Computed values

Compound & Symmetry & System & measured & Method & Result \\
\hline
Ti3Hf & P63/mmc & - & - & AM05 & calculated band gap 0.00 eV \\
BaSiGe & P2/c & 2 + 2 superlattice & - & PBEsol & Debye temperature from elastic wave velocities 287.6 K \\
Sb$_{2}$SSe$_{2}$ & - & 2D sheet, two layers, parallel, Se over S & - & optB88-vdW & ionization energy 5.56 eV \\
RbF & Cmcm & - & RbF (Fm-3m): volume 22.43 Å³/atom (diffraction) & LDA & volume 18.8 Å³ per atom \\
trigonal Cu$_{3}$Ni$_{3}$Sn$_{2}$ & P$\bar{3}$m1, No. 164 & 2 + 2 superlattice & - & r²SCAN & volume 13.3 Å³ per atom \\
tetragonal TiNbAl$_{2}$ & P4/mmm, No. 123 & 1 + 1 superlattice & - & PET-OMat-S (machine-learned potential) & elastic constant C$_{44}$ 106.1 GPa; Poisson's ratio (Voigt–Reuss–Hill average) 0.300; longitudinal sound velocity v$_{l}$ (polycrystalline) 6.421 km/s; transverse wave speed c$_{T}$ in a polycrystalline solid 3.433 km/s; Debye temperature from elastic wave velocities 447.4 K \\
orthorhombic MgHfZrIn & Pmma, No. 51 & 1 + 1 superlattice & - & PBEsol & electronic density of states near the Fermi level (within about 0.4 eV) 0.830 states/eV per atom \\
monoclinic Sn2Ge2SeSTe2 & Pc, no. 7 & 2 + 2 superlattice & - & r²SCAN & volume 27.6 Å³ per atom \\
rhombohedral Ag$_{2}$AlGaO$_{4}$ & R$\bar{3}$m, No. 166 & 1 + 1 superlattice & - & PBEsol & ε$_{s}$ 11.1 \\
Pb2SeS & P4/mmm & 3 + 3 superlattice & - & PBEsol & volume 27.1 Å³ per atom \\
tetragonal MnCoZn$_{2}$ & P4/mmm, No. 123 & - & - & r²SCAN & electronic density of states near the Fermi level (within about 0.4 eV) 0.414 states/eV per atom; spin polarisation of the electronic states near the Fermi level -33.06 %; max. atomic spin moment m$_{s}$ 3.650 μB; m$_{L}$ (most magnetic element) 0.002 μB \\
rhombohedral ZrTl$_{3}$Cd$_{3}$ & R$\bar{3}$m, No. 166 & 1 + 1 superlattice & - & r²SCAN & electronic density of states near the Fermi level (within about 0.4 eV) 0.334 states/eV per atom \\
orthorhombic Ir$_{4}$Co$_{3}$Ni$_{3}$ & Pmmn, No. 59 & 2 + 2 superlattice & - & PBEsol & volume 11.9 Å³ per atom \\
tetragonal SrZnPF & P4/nmm, No. 129 & - & - & PET-MAD-S 1.6+D3(BJ) (machine-learned potential) & heat of formation -2.17 eV per atom \\
Ti2MgZnGa2 & P-3m1 & 2 + 2 superlattice & - & r²SCAN & bulk modulus 105 GPa \\
Ti3Sn & Cmcm & - & - & r²SCAN & volume 17.8 Å³ per atom \\